Crystal	Space group	Case	Method	Remark	Highest-frequency Γ mode without LO–TO splitting [cm^-1]	expt.
rhombohedral CoSrF6	R-3m, no. 166	uniaxial strain ε = +1.5% along [1-100]	PET-OMat-S (machine-learned potential)	without LO-TO splitting	579	-
gahnite (Al2ZnO4)	-	[110] axis strained by -2.25%, remaining dimensions unchanged	HSE06 hybrid DFT	without LO-TO splitting	806	unstrained Al2ZnO4 (Fd-3m): highest zone-centre phonon = 758 cm⁻¹ (single crystal, Raman)
rhombohedral ordered In0.5Al0.5N	R3m, no. 160	-	SevenNet-0 (machine-learned potential)	without LO-TO splitting	724	-
orthorhombic ordered Mg0.25Hg0.75Se0.5Te0.5	Cmm2, no. 35	-	GAM	without LO-TO splitting	248	-
ErPdSb	F-43m	-	PET-OMat-S (machine-learned potential)	without LO-TO splitting	145	-
Y3InN	Pm-3m	+1.5% biaxial strain in the (001) plane	BEEF-vdW	without LO-TO splitting	402	-
tetragonal NiPd2Ta	P4/mmm, no. 123	biaxial ε∥ = -2.4%, (001) plane	DFT (PBEsol)	without LO-TO splitting	252	-
hexagonal ZnSrSb	P63/mmc, no. 194	-	PET-OMAD-S (machine-learned potential)	without LO-TO splitting	204	-
tetragonal Zr2Ge	I4/mcm, no. 140	-	DFT (PBEsol)	without LO-TO splitting	268	-
tetragonal HfGa2ZnN4	I-42m, no. 121	-	DFT (PBEsol)	without LO-TO splitting	727	-
orthorhombic Al3PtCu2	Cmmm, no. 65	-	r2SCAN meta-GGA	without LO-TO splitting	354	-
tetragonal Ga3InBa	I-4m2, no. 119	-	PET-MAD-S 1.6 (machine-learned potential)	without LO-TO splitting	200	-
tetragonal FeSi2	P4/mmm, no. 123	biaxial ε∥ = -2.4%, (001) plane	PET-OMat-S (machine-learned potential)	without LO-TO splitting	545	-
rhombohedral ordered Cd0.5Zn0.5SnO3	R3, no. 146	-	HSE06 hybrid DFT	without LO-TO splitting	641	-
SrCaSbI	R3m	-	r2SCAN meta-GGA	without LO-TO splitting	179	-
CsMgAgO2	Cmme	-	DFT (PBEsol)	without LO-TO splitting	541	-
Ba2SrInO	P4/mmm	-	DFT (PBEsol)	without LO-TO splitting	216	-
monoclinic ordered Hg0.5Zn0.5S0.25Te0.75	Pm, no. 6	-	r2SCAN meta-GGA	without LO-TO splitting	236	-
tetragonal ordered Sn0.3Si0.7	I-4m2, no. 119	-	r2SCAN meta-GGA	without LO-TO splitting	465	-
trigonal Ga2PdRh3	P-3m1, no. 164	-	PET-OMat-S (machine-learned potential)	without LO-TO splitting	234	-
tetragonal ordered Hf0.5Zr0.5Au	P4mm, no. 99	-	PET-OMAD-S (machine-learned potential)	without LO-TO splitting	189	-
D022 Ni3Mo	-	-	EAM (force field)	without LO-TO splitting	292	-
triclinic Ga2HgSeTe3	P1, no. 1	-	r2SCAN meta-GGA	without LO-TO splitting	229	-
L12 Ni3Mn	Pm-3m, no. 221	-	r2SCAN meta-GGA	without LO-TO splitting	299	-